Calculated properties

crystal & space group & functional & energy of formation [eV/atom] & observed \\
\hline
alpha-NaAlO2 & R-3m & r2SCAN & -2.79 & NaAlO2 (Pna21): formation enthalpy = -1130 kJ/mol (298 K, thermochemical tables) \\
ThRu2B2 & Fddd & r2SCAN & -0.64 & - \\
orthorhombic erbium manganite & - & r2SCAN & -3.08 & - \\
La3Ni13B2 & P6/mmm & r2SCAN & -0.33 & - \\
TaCuO$_{3}$ & C2/m, #12 & r2SCAN+U & -2.38 & - \\
MnCa$_{4}$O$_{5}$ & I4/m, #87 & r2SCAN+U & -3.01 & - \\
antifluorite dimagnesium germanide & Fm-3m, #225 & r2SCAN & -0.35 & formation enthalpy = -115 kJ/mol \\
GaMnB & Cmmm, #65 & r2SCAN & -0.23 & - \\
alpha-ferric fluoride & - & r2SCAN & -2.62 & formation enthalpy = -1020 kJ/mol \\
InNbO3 & R3m & r2SCAN & -2.18 & - \\
Ni$_{2}$MgF$_{6}$ & P-31m, #162 & r2SCAN+U & -2.79 & - \\
orthorhombic yttrium manganate & - & r2SCAN & -3.03 & - \\